{"formula": "SiO2", "sg": "C2/c", "experiment": "SiO2 (P42/mnm): optical gap 8.75 eV (single crystal, 290 K, optical absorption threshold)", "xc": "HSE06", "theoretical smallest direct gap [eV]": 7.336}
{"formula": "fluorite PrO2", "sg": "Fm-3m", "case": "at 8 GPa", "experiment": "PrO2 (Fm-3m) at ambient pressure: volume 13.08 Å³/atom (diffraction)", "xc": "PBEsol+U", "volume [Å³/atom]": 13}
{"formula": "V2S5", "sg": "P2/m", "case": "at 1.5 GPa", "xc": "PET-OMat-S (machine-learned potential)", "volume [Å³/atom]": 22}
{"formula": "ZnGeSe2", "sg": "R-3m", "xc": "PET-MAD-S 1.6 (machine-learned potential)", "bulk modulus [GPa]": 70}
{"formula": "Co3NiSi8 (cobalt nickel silicide)", "sg": "Cmmm", "case": "+1.6% biaxial strain in the (001) plane", "xc": "GFN1-xTB (tight binding)", "volume [Å³/atom]": 14}
{"formula": "Hf3VS8", "sg": "P-3m1", "case": "-1% biaxial strain in the (0001) plane", "xc": "rVV10", "lattice constant a [Å]": 3.562, "lattice constant c [Å]": 23.25, "density [g/cm³]": 5.477, "mean distance to the nearest neighbour [Å]": 2.522, "shortest distance from Hf to its first shell of neighbours [Å]": 2.546, "longest distance from Hf to its first shell of neighbours [Å]": 2.547}
{"formula": "hexagonal La2O3", "sg": "P-3m1", "case": "+0.75% uniaxial strain along [1-100]", "experiment": "La2O3 (C-form, Ia-3): optical gap 5.6 eV (film, onset of strong absorption, UV absorption edge)", "xc": "HSE06@PBE", "theoretical smallest direct gap [eV]": 5.783}
{"formula": "MnS", "sg": "R-3m", "xc": "PW91", "theoretical band gap [eV]": 0.5}
{"formula": "CuAlO2 (copper aluminum oxide)", "sg": "P4/mmm", "xc": "LDA (VWN)", "density of states within about 0.2 eV of the Fermi level [states/eV per atom]": 0.251, "mean Fermi velocity [10⁵ m/s]": 1.817}
{"formula": "Mg3ZnSe4", "sg": "P3m1", "xc": "PET-OMAD-S (machine-learned potential)", "volume [Å³/atom]": 25}
{"formula": "WTaS3Se", "sg": "P3m1", "xc": "LDA (VWN)", "density of states within about 0.2 eV of the Fermi level [states/eV per atom]": 0.430}
{"formula": "Ir7Pt intermetallic", "sg": "Cmmm", "xc": "vdW-DF-C09", "theoretical band gap [eV]": 0.0}
{"formula": "Ru4Pb3Si", "sg": "R3", "xc": "PET-OMat-S (machine-learned potential)", "elastic constant C44 [GPa]": 20.05, "Poisson's ratio (Hill average)": 0.376, "longitudinal speed of sound in a polycrystal [km/s]": 3.563, "transverse speed of sound in a polycrystal [km/s]": 1.590, "elastic Debye temperature [K]": 203.6}
{"formula": "CrTaO4 (chromium tantalum oxide)", "sg": "Cmcm", "experiment": "CrTaO4 (alloy, P42/mnm): shear modulus 107 GPa, Young's modulus 268 GPa", "xc": "SevenNet-0 (machine-learned potential)", "shear modulus (Hill average) [GPa]": 34.65, "Young's modulus (Hill average) [GPa]": 91.96, "Poisson's ratio (Hill average)": 0.327, "longitudinal speed of sound in a polycrystal [km/s]": 4.665, "transverse speed of sound in a polycrystal [km/s]": 2.366, "elastic Debye temperature [K]": 333.5}
{"formula": "CsRbHfI6 (cesium rubidium hafnium iodide)", "sg": "F-43m", "xc": "PBEsol", "volume [Å³/atom]": 42}
{"formula": "ordered KBr0.75Cl0.25", "sg": "Pm-3m", "xc": "PBEsol+D3", "volume [Å³/atom]": 34}